DFT results

SrRh2SiGe [I4mm] was studied in HSE06, where its aggregate shear-wave velocity VS equals 3.146 km s⁻¹ and its elastic Debye temperature θD equals 391.9 K.
Within PBEsol+D3(BJ), monoclinic Cu2CdSiS2Se2 [No. 5] is found to have a CBM effective mass of 0.11 m₀.
Within PET-OMat-S (machine-learned potential), hexagonal CrV2WN4 [No. 187] (+1.5% uniaxial strain along [0001]) is found to have an energy difference ΔE with respect to the unstrained lattice of 4.845 meV atom⁻¹ and a uniaxial stress (+ tensile, − compressive) of 11.26 GPa.
Within HSE06, rhombohedral LiLuS2 [No. 166] (-4.5% biaxial strain in the (0001) plane) is found to have an εzz (z normal to the (0001) plane) of 2.339 %.
Within LDA, monoclinic ZrNb4 [No. 12] is found to have a DOS near EF (about ±0.2 eV) of 1.599 states/eV per atom.
rhombohedral In2PbMnCl6 [No. 148] was studied in r²SCAN, where its formation energy per atom equals -1.26 eV/atom.
Within r²SCAN, α-alane (AlH3) (at 5 GPa) is found to have a calculated minimum vertical band gap of 3.783 eV. In the lab, AlH3 (R-3c) at ambient pressure shows an optical gap of 3.72 eV (powder, UV-vis diffuse reflectance absorption edge).
cubic NbN [No. 225] (on the lattice of HfN) was studied in MACE-MPA-0 (machine-learned potential), where its bulk modulus B equals 228 GPa. Experiment gives NbN (Fm-3m) a bulk modulus of 319 GPa (on a polycrystal).
tellurobismuthite (Bi2Te3) (+2.4% uniaxial strain along [0001], other dimensions held) was studied in rVV10, where its calculated band gap equals 0.32 eV. Measurements on unstrained Bi2Te3 (trigonal, R-3m) find a band gap of 0.13 eV.
Within r²SCAN, orthorhombic Zr2Si [No. 62] is found to have a volume of 19.8 Å³/atom. When Zr2Si (I4/mcm) is measured, the volume is 19.39 Å³/atom (diffraction).
Ag3Te6BrCl2 [P1] was studied in PET-OMat-S (machine-learned potential), where its shear modulus (VRH average) equals 9.22 GPa, its Hill Young's modulus EH equals 24.98 GPa, its polycrystalline Poisson's ratio ν (Hill average) equals 0.354, its polycrystalline longitudinal sound velocity equals 2.695 km s⁻¹, its aggregate shear-wave velocity VS equals 1.281 km s⁻¹ and its elastic Debye temperature θD equals 137.3 K.
Within B3LYP, Ti4SnS10 [C2/m] is found to have a calculated band gap of 1.33 eV.
Within GGA-PBEsol, K2BaIrO4 [I-4m2] (+2% biaxial strain in the (001) plane) is found to have a highest spin magnetic moment among all atomic sites of 1.114 μB and a ⟨σ∥⟩ (tension positive) of 3.369 GPa.
Within PET-OMat-S (machine-learned potential), rhombohedral Rb2CaSe2O8 [No. 166] (-1.5% biaxial strain in the (0001) plane) is found to have a volume of 16.2 Å³/atom.
Within r²SCAN, rhombohedral ordered Sn3.5Si2.5C [No. 160] is found to have a calculated density of 4.940 g/cm^3, a mean nearest-neighbor separation of 2.353 Å, a cell parameter a of 4.047 Å, a lattice parameter c of 70.76 Å and a C-site bond length averaged over the 4 nearest neighbours of 2.327 Å.
Within HSE06, orthorhombic Tl2FeFCl3 [No. 71] (remark: not the ground state) is found to have a volume of 25.1 Å³/atom.
Within GGA-PBEsol, CrRu2 [C2/m] (+1.2% biaxial strain in the (001) plane) is found to have a volume of 12.9 Å³/atom.
Within r²SCAN, orthorhombic Hf2TiBi [No. 63] is found to have a volume of 22.3 Å³/atom.
Within r²SCAN, Ba4NiAgO8 [Cmmm] (+1% uniaxial strain along [100]) is found to have a calculated band gap of 0.00 eV.
monoclinic C16H8Br8GaS4Se8 [No. 15] was studied in r2SCAN+D3(BJ), where its volume equals 18.8 Å³/atom. Experimentally, it has a volume of 19.03 Å³/atom (293 K, diffraction).
Within r2SCAN+D3(BJ), monoclinic TiTa2VS8 [No. 10] is found to have a volume of 19.1 Å³/atom.
Within PET-OMat-S (machine-learned potential), rhombohedral ordered AlAs0.4Sb0.6 [No. 166] (+2% uniaxial strain along [0001]) is found to have an energy difference ΔE with respect to the unstrained lattice of 0.354 meV atom⁻¹ and a uniaxial stress (+ tensile, − compressive) of 0.442 GPa.
rhombohedral TiGaBr6 [No. 148] was studied in PBEsol+DMFT, where its max. long-lived d moment (PM state) equals 0.339 μB, its largest instantaneous d-shell magnetic moment equals 1.449 μB and its QP mass enhancement equals 1.317.
tetragonal LiGaS2 [No. 115] was studied in r²SCAN, where its calculated band gap equals 2.74 eV. As measured, LiGaS2 (Pna21) has a band gap of 4.15 eV.
YGe2 [P6/mmm] was studied in r²SCAN, where its DOS near EF (about ±0.2 eV) equals 0.460 states/eV per atom and its average Fermi velocity equals 7.196 10⁵ m/s.
tetragonal CsCoC4O4 [No. 82] was studied in GGA-PBEsol, where its volume equals 18.8 Å³/atom.
Within GGA-PBEsol, triclinic Al5GaSb5As [No. 1] (remark: without LO-TO splitting) is found to have a top zone-centre optical mode of 337 1/cm.
tetragonal KGaSiS4 [No. 82] (I-4 order with 33% unlike pairs) was studied in r²SCAN, where its energy per atom referenced to the I-4-ordered phase with 100% unlike pairs equals 62.11 meV atom⁻¹.
Within MACE-MPA-0 (machine-learned potential), orthorhombic Ga3Al4N3As4 [No. 44] (+2.25% shear strain between [010] and [001]) (remark: doubtful: it relaxed to a cell whose proportions differ from the given one's by over 8%) is found to have an energy difference ΔE with respect to the unstrained lattice of 1.145 meV atom⁻¹ and a shear component of the stress tensor of 0.947 GPa.
trigonal Ag3Ir2Co5 [No. 156] was studied in v2-sregTM, where its net magnetic moment μ equals 0.92 μB per atom.
Within mTASK, orthorhombic MnRu3Co2 [No. 38] is found to have a DOS near EF (about ±0.2 eV) of 1.042 states/eV per atom.
Within mBJ, tetragonal CaC2 [No. 139] is found to have a reciprocal of the direction-averaged inverse hole effective mass of 2.683 m₀.